According to HSE06@PBE, a sheet of thallium fluoride TlF has an electron affinity of 2.08 eV.
At the DFT (PBE) level, orthorhombic intermetallic Fe6Co5Ni in Cmmm, No. 65 (ε_biax = +2% in the (100) plane) shows a net moment of 2.17 μB per atom.
According to DFT (PBEsol), orthorhombic RePtS2Te2 in Imm2, No. 44 (ε_biax = +2% in the (100) plane) has a lattice constant a of 6.845 Å, a lattice constant b of 7.747 Å, a lattice constant c of 10.78 Å, a density of 8.141 g/cm³, a mean distance to the nearest neighbour of 2.462 Å and a shortest distance from Re to its first shell of neighbours of 2.321 Å.
At the WC level, fcc Ni shows a density of states within about 0.2 eV of the Fermi level of 1.611 states/eV per atom, a mean Fermi velocity of 2.930 10⁵ m/s, a spin polarisation near the Fermi level of -78.94 % and a largest spin moment on one atom of 0.668 μB. Experiment gives it an ordered moment of 0.6 μB (for Ni, reduced to saturation at 0 K).
According to DFT (LDA), orthorhombic tantalum iridium silicide TaIrSi2 in Pmc2_1, No. 26 has a volume of 14.1 Å³ per atom.
At the DFT (PBE) level, monoclinic ordered Na0.5Li0.5MoO2 in C2/m, No. 12 (remark: doubtful: it includes the strain energy of another functional's geometry) shows an energy of formation of -1.80 eV per atom.
At the DFT (PBEsol) level, wurtzite ZnS in P63mc (-0.8% biaxial strain in the (0001) plane) (remark: without LO-TO splitting) shows a top optical phonon of 340 cm⁻¹. When unstrained ZnS (F-43m) is measured, the highest zone-centre phonon is 277 cm⁻¹ (Raman scattering at room temperature).
According to DFT (PBEsol), a sheet of VGe2As (+0.5% biaxial strain in its plane) has a density of states within about 0.2 eV of the Fermi level of 0.414 states/eV per atom, an energy relative to the unstrained cell of 0.199 meV/atom and a mean in-plane stress, positive in tension of 0.295 N/m.
At the PBE0@PBE level, monoclinic In3Se2S in Cm, No. 8 (under biaxial strain of +2% in the (100) plane, other dimensions fixed) (remark: doubtful: the step to a band edge, which was taken from another method's bands, may not hold here) shows a calculated smallest direct gap of 1.444 eV.
At the DFT (LDA) level, cubic intermetallic MnFeCoSn in F-43m, No. 216 (-2.25% [110] uniaxial strain) shows a density of states within about 0.2 eV of the Fermi level of 0.881 states/eV per atom, a mean Fermi velocity of 1.486 10⁵ m/s, a spin polarisation near the Fermi level of 66.79 % and a largest spin moment on one atom of 2.705 μB.
According to vdW-DF-cx, rhombohedral lithium niobium selenide LiNbSe3 in R-3c, No. 167 (under 2 GPa) has a density of states within about 0.2 eV of the Fermi level of 0.156 states/eV per atom.
According to SevenNet-0 (machine-learned potential), hexagonal intermetallic NbNi in P-6m2, No. 187 has a volume of 14.7 Å³ per atom.
At the DFT (PBEsol) level, monoclinic MgScGaSnN4 in Pm, No. 6 shows a density of 4.887 g/cm³, a mean distance to the nearest neighbour of 2.013 Å, a lattice constant a of 5.360 Å, a lattice constant b of 3.369 Å, a lattice constant c of 5.903 Å and a β of the conventional cell of 90.19 °.
According to DFT (PBE), monoclinic ordered Na0.5Li1.5CO3 in C2/m, No. 12 (under 8 GPa) has a mean electron mass of 1.91 electron masses.
According to DFT (PBEsol), monoclinic iridium cobalt silicide IrCoSi2 in P2_1, No. 4 (-1% [100] uniaxial strain) has a lattice constant a of 4.516 Å, a lattice constant b of 4.608 Å, a lattice constant c of 4.600 Å, a density of 10.66 g/cm³, a mean distance to the nearest neighbour of 2.350 Å and a shortest distance from Co to its first shell of neighbours of 2.328 Å.
According to PBE+D3(BJ), orthorhombic tungsten vanadium sulfide W3VS8 in Imm2, No. 44 (+1% [100] uniaxial strain) has a lattice constant a of 3.183 Å, a lattice constant b of 23.82 Å, a lattice constant c of 5.451 Å, a density of 6.904 g/cm³, a mean distance to the nearest neighbour of 2.380 Å and a shortest distance from W to its first shell of neighbours of 2.380 Å.